monoclinic Y<sub>2</sub>O<sub>3</sub> (space group C2/m), +0.75% uniaxial strain along [100]
functional: SevenNet-0+D3(BJ) (machine-learned potential)
strain energy: 0.272 meV per atom
uniaxial stress σ (positive in tension): 0.829 GPa

Ag2CuO4Sb (space group #1)
functional: HSE06
remark: doubtful: it includes the strain energy of another functional's geometry
enthalpy of formation: -0.54 eV per atom

Cs<sub>2</sub>ZnF<sub>4</sub> (space group I4/mmm)
functional: PBEsol
static dielectric constant ε<sub>0</sub>: 8.9

chalcopyrite CuAlSe<sub>2</sub>
functional: HSE06
a: 5.637 Å
unit-cell parameter c: 11.05 Å
density: 4.702 g/cm³
average nearest-neighbor distance: 2.413 Å
mean nearest-neighbour (NN) distance of selenium for a coordination number of 4: 2.425 Å
measured: a = 5.617, c = 10.92 Å (chalcopyrite, 298 K), density 4.7 g/cm³ (chalcopyrite)

zinc-blende BeO
functional: rSCAN
average volume per atom: 6.8 A^3/atom
measured: BeO (P63mc): volume 6.90 Å³/atom (diffraction)

Ru<sub>2</sub>O<sub>2</sub>IBr<sub>3</sub> (space group P1), on the lattice of Nb2O2IBr3
functional: r²SCAN+rVV10
electronic DOS in a window of about ±0.2 eV centered on the Fermi energy: 0.493 states/eV per atom

Ca<sub>2</sub>MgH<sub>6</sub> (space group P-3m1)
functional: PBEsol+D3(BJ)
remark: without LO-TO splitting
highest-frequency Γ mode without LO–TO splitting: 1412 cm-1

SrNiF6 (space group R-3m), -1.5% biaxial strain in the (11-20) plane
functional: r2SCAN
remark: without LO-TO splitting
highest-frequency Γ mode without LO–TO splitting: 645 cm-1

LaMg<sub>6</sub>Al<sub>2</sub> (space group P4/mmm)
functional: PBEsol
electronic DOS in a window of about ±0.2 eV centered on the Fermi energy: 0.412 states/eV per atom

SrTlAlTeSe<sub>3</sub> (space group Aem2)
functional: mTASK
m<sub>e</sub>*: 0.17 m_e

InGa<sub>5</sub>P<sub>5</sub>Sb (space group P3m1)
functional: PET-OMat-S (machine-learned potential)
C<sub>44</sub>: 32.43 GPa
polycrystalline Poisson's ratio ν (Hill average): 0.263
empirically predicted hardness H<sub>V</sub>: 5.449 GPa
polycrystalline P-wave velocity: 5.045 km/s
speed of sound (shear waves, polycrystal): 2.860 km/s
Debye temperature derived from elastic moduli: 331.9 K

ordered Zn<sub>0.25</sub>Cd<sub>0.75</sub>As<sub>2</sub> (space group P-3m1)
functional: MACE-MPA-0 (machine-learned potential)
ΔH<sub>mix</sub> relative to CdAs<sub>2</sub> (P-3m1) and ZnAs<sub>2</sub> (P-3m1): 11.15 meV per atom

ScTi<sub>3</sub> (space group Cmcm)
functional: PBEsol
calculated E<sub>gap</sub>: 0.00 eV

ZrFeRhGa (space group F-43m)
functional: HSEsol
average volume per atom: 14.2 A^3/atom

AcRhH<sub>6</sub> (space group R-3m)
functional: revTPSS
calculated minimum direct energy gap: 2.568 eV

Mg<sub>2</sub>OS (space group Pmmn)
functional: mTASK
calculated minimum direct energy gap: 5.583 eV

Rb2LiRhBr6 (space group P-3m1), +1% uniaxial strain along [11-20]
functional: r2SCAN
remark: without LO-TO splitting
highest-frequency Γ mode without LO–TO splitting: 288 cm-1

MgAl<sub>4</sub>As<sub>4</sub>Se (space group R3m)
functional: HSE06
calculated minimum direct energy gap: 2.492 eV

HfZrSe<sub>3</sub>Te (space group P3m1), +2% biaxial strain in the (0001) plane
functional: r²SCAN+rVV10
a: 3.897 Å
unit-cell parameter c: 12.57 Å
density: 6.370 g/cm³
average nearest-neighbor distance: 2.731 Å
shortest Se nearest-neighbour distance: 2.674 Å
longest Se–neighbour distance in the first coordination sphere: 2.716 Å

Ca<sub>2</sub>HfTaN<sub>4</sub> (space group P2/m)
functional: MACE-MPA-0 (machine-learned potential)
remark: without LO-TO splitting
highest-frequency Γ mode without LO–TO splitting: 584 cm-1

Ta<sub>2</sub>GaC (space group R3m)
functional: r2SCAN
density: 13.03 g/cm³
average nearest-neighbor distance: 2.332 Å
a: 3.087 Å
unit-cell parameter c: 20.55 Å
mean Ta-site bond distance (CN = 3): 2.178 Å
measured: Ta2GaC (P63/mmc): density 13.05 g/cm³ (theoretical density from lattice parameters)

MnGa (space group Cmcm)
functional: r2SCAN
electronic DOS in a window of about ±0.2 eV centered on the Fermi energy: 0.538 states/eV per atom
average v<sub>F</sub>: 5.119 10⁵ m/s
spin polarisation in the vicinity of the Fermi level: -46.02 %
highest spin magnetic moment among all atomic sites: 3.567 μB

WZn (space group P2<sub>1</sub>/m)
functional: PET-MAD-S 1.6 (machine-learned potential)
enthalpy of formation: 0.18 eV per atom

NaMg<sub>2</sub>AlS<sub>4</sub> (space group I-42m), +2.4% biaxial strain in the (100) plane, other dimensions held
functional: r²SCAN+D3(BJ)
remark: without LO-TO splitting
highest-frequency Γ mode without LO–TO splitting: 429 cm-1